At the LAK level, a sheet of 1T-HfSe2 (space group P-3m1) (2 layers) shows a computed E_gap of 0.94 eV. When HfSe2 (P-3m1) is measured, the band gap is 1.13 eV (n-type).
According to r²SCAN, the (111) surface of diamond-cubic Ge (space group Fd-3m) (6.7 Å film, hydrogen-capped) has a computed E_gap of 0.83 eV.
At the GGA-PBEsol level, Ga₃Al₂As₅ (space group Cm, #8) shows a computed E_gap of 0.96 eV. Experimentally, Al0.40Ga0.60As (alloy, F-43m) has a band gap of 1.92 eV (film, 296 K, band-edge photoluminescence peak energy, composition by AES).
At the GGA-PBEsol level, AlB₂N₃ (space group Cc, #9) shows a computed E_gap of 3.19 eV.
At the PBE+D3(BJ) level, In₆Se₅S (space group Cm, #8) shows a computed E_gap of 0.41 eV.
According to GGA-PBEsol, an isolated sheet of Bi₂S₃ has a computed E_gap of 1.04 eV.
At the LDA level, an isolated sheet of GeBi₂Te₄ (space group R3̄m, #166) (1 layer thick) shows a computed E_gap of 0.94 eV. In the lab, bulk GeBi2Te4 (R-3m) shows a band gap of 0.18 eV.
According to HSE06@PBE, the (110) facet of beta-GaN (6.4 Å thick film) has a computed E_gap of 2.81 eV. Experimentally, bulk GaN (zincblende, F-43m) has a band gap of 3.3 eV (0 K).
At the LDA level, the (110) facet of InAlP₂ (space group Pmc2₁, #26) (10.4 Å thick film) shows a computed E_gap of 1.46 eV. In the lab, In0.5Al0.5P (zincblende random alloy, F-43m) shows a smallest direct gap of 2.6 eV (film, low-temperature optical absorption).
At the HSE06@PBE level, GeSn₄SiN₈ (space group Pm, #6) shows a computed E_gap of 2.11 eV.
At the HSE06@PBE level, Mg₂PBr (space group R3m, #160) shows a computed E_gap of 1.20 eV.
At the LDA level, a sheet of Sb2Se2Te (space group R-3m) (1 layer) shows a computed E_gap of 0.77 eV.
According to HSE, the (110) surface of LiH (space group Fm-3m) (11.4 Å film) has a computed E_gap of 4.12 eV.
At the GGA-PBEsol level, HfZrGe₂O₈ (space group I4̄, #82) shows a computed E_gap of 3.93 eV.
At the LDA level, an isolated sheet of ZrSSe (space group P3m1, #156) (2-layer slab) shows a computed E_gap of 0.38 eV. Experiment gives bulk ZrSSe (alloy, P-3m1) a band gap of 1.32 eV (optical absorption).
At the HSE level, the (110) facet of MgZnO₂ (space group P4/mmm, #123) (8.6 Å thick film) shows a computed E_gap of 2.79 eV. As measured, MgZnO2 (alloy, P63mc) has a band gap of 4.5 eV (film).
At the GGA-PBE level, the (100) facet of WFeCo₂P₂ (space group Pmn2₁, #31) (7.2 Å thick film) shows a computed E_gap of 0.00 eV.
According to optB88-vdW, a (101̄0)-oriented film of PtSn (~7 Å thick, outermost Sn replaced by In) has a computed E_gap of 0.00 eV.
At the GGA-PBEsol level, CdZnTe2 (space group I-42d) shows a computed E_gap of 0.93 eV.
At the r²SCAN level, KNaLa₂Sn₄O₁₂ (space group Pmm2, #25) shows a computed E_gap of 1.84 eV.
According to LDA (VWN), the (0001) facet of LiHg₃ (space group P6₃/mmc, #194) (7.2 Å thick film) has a computed E_gap of 0.00 eV. In the lab, bulk LiHg3 (DO_19, P63/mmc) shows a band gap of 0 eV (a metal, no gap).
At the GGA-PBEsol level, the (110) surface of NbRu2Al (space group P4/mmm) (6.6 Å film) shows a computed E_gap of 0.00 eV.
At the HSE level, the (11-20) surface of CuPt-ordered In2AsSb (space group R3m) (4.5 Å film) shows a computed E_gap of 1.95 eV. When InAs0.50Sb0.50 (alloy, zinc blende, F-43m) is measured, the band gap is 0.11 eV (film, 5 K, magneto-infrared transmission).
At the GGA-PBEsol level, the (110) surface of L10 CoPt (space group P4/mmm) (7.5 Å film) shows a computed E_gap of 0.00 eV. In the lab, bulk CoPt (phase not stated) shows a band gap of 0 eV (metallic, no gap).
At the r²SCAN level, wurtzite CdTe (space group P63mc) shows a computed E_gap of 1.29 eV. As measured, CdTe (P63mc) has a band gap of 1.47 eV (film, UV-Vis absorption).
According to HSE06@PBE, Cs₂PtCl₆ (space group Fm3̄m, #225) has a computed E_gap of 3.45 eV. Measurements on it find an optical gap of 2.16 eV (powder).
According to GLLB-SC, Bi₂Sb₂Se₃Te₃ (space group Cm, #8) has a computed E_gap of 0.41 eV.
At the PBE+D3(BJ) level, an isolated sheet of 4H-GaSe (2-layer slab) shows a computed E_gap of 1.50 eV. In experiments on GaSe (P63mc), the band gap is 2.3 eV (film, 3 layers, 77 K, scanning tunnelling spectroscopy).
At the GGA-PBEsol level, a sheet of NbW3Te2S2Se4 shows a computed E_gap of 0.00 eV.
At the HSE06@PBE level, Ge₄SnSiN₈ (space group Pm, #6) shows a computed E_gap of 3.22 eV.
At the HSE06@PBE level, the (112̄0) facet of SnGeSi₄ (space group P3m1, #156) (H-terminated 6.1 Å slab) shows a computed E_gap of 2.08 eV.
According to LDA, the (112̄0) facet of LiBiO₃ (space group R3̄c, #167) (10.8 Å thick film) (remark: doubtful: the gap is so narrow that the bands may be crossed or inverted) has a computed E_gap of 0.03 eV. Measurements on bulk LiBiO3 (Pccn) find an optical gap of 1.8 eV (diffuse reflectance).